{"formula": "NiSc7Br12", "sg": "R-3, rhombohedral", "xc": "Boltzmann equation in r2SCAN", "relative coherence contribution to the lattice thermal conductivity at room temperature (BTE, r2SCAN) [%]": 13.00, "average frequency-normalised phonon broadening at room temperature at the r2SCAN level [%]": 2.6}
{"formula": "AlAs", "lab value": "thermal conductivity = 98 W/(m K) (300 K)", "xc": "Boltzmann equation in r2SCAN", "relative coherence contribution to the lattice thermal conductivity at room temperature (BTE, r2SCAN) [%]": 0.32, "κL,max/κL,min at room temperature (r2SCAN, BTE)": 1.00, "κ_lat along the lowest-conductivity axis (T = 300 K, BTE, r²SCAN) [W/(m·K)]": 101.93, "average frequency-normalised phonon broadening at room temperature at the r2SCAN level [%]": 0.3, "κl,avg (300 K, phonon BTE, r2SCAN) [W/(m·K)]": 101.93}
{"formula": "BiCuO2", "sg": "P2_1/m, monoclinic", "xc": "Boltzmann equation in r2SCAN+rVV10", "relative coherence contribution to the lattice thermal conductivity at room temperature (BTE, r2SCAN) [%]": 3.73, "lattice thermal conductivity anisotropy κ_max/κ_min at room temperature (dispersion-corrected r2SCAN)": 2.03, "κ_lat along the lowest-conductivity axis (T = 300 K, BTE, r²SCAN) [W/(m·K)]": 3.33, "mean fractional phonon linewidth ⟨Γ/ω⟩ at room temperature from vdW-corrected r²SCAN [%]": 3.2, "κl,avg (300 K, phonon BTE, r2SCAN) [W/(m·K)]": 5.31}
{"formula": "orthorhombic BaSi2", "lab value": "thermal conductivity = 1.55 W/(m K) (293 K)", "xc": "Boltzmann equation in r2SCAN", "relative coherence contribution to the lattice thermal conductivity at room temperature (BTE, r2SCAN) [%]": 6.57, "κL,max/κL,min at room temperature (r2SCAN, BTE)": 1.22, "κ_lat along the lowest-conductivity axis (T = 300 K, BTE, r²SCAN) [W/(m·K)]": 1.31, "average relative linewidth ⟨Γ/ω⟩ at room temperature from the r2SCAN phonon Boltzmann equation [%]": 2.36, "average κL (r2SCAN, 300 K) [W/(m·K)]": 1.4}
{"formula": "spinel ZnIn2O4", "xc": "Boltzmann equation in r2SCAN", "relative coherence contribution to the lattice thermal conductivity at room temperature (BTE, r2SCAN) [%]": 2.38, "κL,max/κL,min at room temperature (r2SCAN, BTE)": 1.00, "κ_lat along the lowest-conductivity axis (T = 300 K, BTE, r²SCAN) [W/(m·K)]": 18.20, "average relative linewidth ⟨Γ/ω⟩ at room temperature from the r2SCAN phonon Boltzmann equation [%]": 1.50, "κl,avg (300 K, phonon BTE, r2SCAN) [W/(m·K)]": 18.20}
{"formula": "SrO3", "sg": "Aea2, orthorhombic", "xc": "Boltzmann equation in r2SCAN", "relative coherence contribution to the lattice thermal conductivity at room temperature (BTE, r2SCAN) [%]": 11.37, "κL,max/κL,min at room temperature (r2SCAN, BTE)": 1.20, "κ_lat along the lowest-conductivity axis (T = 300 K, BTE, r²SCAN) [W/(m·K)]": 2.20, "average relative linewidth ⟨Γ/ω⟩ at room temperature from the r2SCAN phonon Boltzmann equation [%]": 7.72, "average κL (r2SCAN, 300 K) [W/(m·K)]": 2.45}
{"formula": "LiZn2GaS4", "sg": "I-42m, tetragonal", "xc": "Boltzmann equation in r2SCAN", "relative coherence contribution to the lattice thermal conductivity at room temperature (BTE, r2SCAN) [%]": 0.72, "κL,max/κL,min at room temperature (r2SCAN, BTE)": 1.09, "κ_lat along the lowest-conductivity axis (T = 300 K, BTE, r²SCAN) [W/(m·K)]": 15.00, "average relative linewidth ⟨Γ/ω⟩ at room temperature from the r2SCAN phonon Boltzmann equation [%]": 1.07, "κl,avg (300 K, phonon BTE, r2SCAN) [W/(m·K)]": 15.45}
{"formula": "Ga2Te3", "sg": "Cc", "lab value": "Ga2Te3 (F-43m): thermal conductivity = 0.013 W/(cm K)", "xc": "Boltzmann equation in r2SCAN+rVV10", "relative coherence contribution to the lattice thermal conductivity at room temperature (BTE, r2SCAN) [%]": 1.88, "κL,max/κL,min at room temperature (r2SCAN, BTE)": 1.44, "κ_lat along the lowest-conductivity axis (T = 300 K, BTE, r²SCAN) [W/(m·K)]": 2.59, "average relative linewidth ⟨Γ/ω⟩ at room temperature from the r2SCAN phonon Boltzmann equation [%]": 1.07, "κl,avg (300 K, phonon BTE, r2SCAN) [W/(m·K)]": 3.22, "mean phonon thermal conductivity κph at room temperature and 20 nm grain size calculated using r2SCAN with van der Waals corrections [W/(m·K)]": 1.08}
{"formula": "chalcopyrite ZnGeSb2", "sg": "I-42d", "xc": "Boltzmann equation in r2SCAN+rVV10", "relative coherence contribution to the lattice thermal conductivity at room temperature (BTE, r2SCAN) [%]": 0.85, "lattice thermal conductivity anisotropy κ_max/κ_min at room temperature (dispersion-corrected r2SCAN)": 1.04, "vdW-corrected r2SCAN phonon thermal conductivity κph in the direction of poorest heat conduction at room temperature [W/(m·K)]": 16.27, "mean fractional phonon linewidth ⟨Γ/ω⟩ at room temperature from vdW-corrected r²SCAN [%]": 0.6, "κl,avg (300 K, phonon BTE, r2SCAN) [W/(m·K)]": 16.73}
{"formula": "LiScO2", "sg": "I4_1/amd, tetragonal", "xc": "Boltzmann equation in r2SCAN", "relative coherence contribution to the lattice thermal conductivity at room temperature (BTE, r2SCAN) [%]": 12.00, "κL,max/κL,min at room temperature (r2SCAN, BTE)": 1.11, "κ_lat along the lowest-conductivity axis (T = 300 K, BTE, r²SCAN) [W/(m·K)]": 5.25, "average relative linewidth ⟨Γ/ω⟩ at room temperature from the r2SCAN phonon Boltzmann equation [%]": 6.40, "κl,avg (300 K, phonon BTE, r2SCAN) [W/(m·K)]": 5.62, "r²SCAN κl,avg at room temperature and grain size d = 20 nm [W/(m·K)]": 2.9}
{"formula": "olivine-type Mg2SiS4", "sg": "Pnma, orthorhombic", "xc": "Boltzmann equation in r2SCAN+rVV10", "relative coherence contribution to the lattice thermal conductivity at room temperature (BTE, r2SCAN) [%]": 8.20, "κL,max/κL,min at room temperature (r2SCAN, BTE)": 1.98, "κ_lat along the lowest-conductivity axis (T = 300 K, BTE, r²SCAN) [W/(m·K)]": 3.70, "average relative linewidth ⟨Γ/ω⟩ at room temperature from the r2SCAN phonon Boltzmann equation [%]": 1.38, "average κ_lat (r2SCAN+vdW, 300 K) [W/(m·K)]": 5.3}
{"formula": "In2TeSe", "sg": "P-6m2", "xc": "Boltzmann equation in r2SCAN+rVV10", "relative coherence contribution to the lattice thermal conductivity at room temperature (BTE, r2SCAN) [%]": 1.00, "κL,max/κL,min at room temperature (r2SCAN, BTE)": 11.25, "κ_lat along the lowest-conductivity axis (T = 300 K, BTE, r²SCAN) [W/(m·K)]": 0.68, "average relative linewidth ⟨Γ/ω⟩ at room temperature from the r2SCAN phonon Boltzmann equation [%]": 1.00, "κl,avg (300 K, phonon BTE, r2SCAN) [W/(m·K)]": 5.36}